AlN in F-43m, -2% uniaxial strain along [001] / DFT-PBE / total (electronic + ionic) dielectric constant 8.5; vs expt.: AlN (F-43m): static permittivity = 8.07 (film, from the ellipsometric dielectric function)
ordered AlP0.5As0.5 in P3m1 / DFT-PBE / total (electronic + ionic) dielectric constant 11.0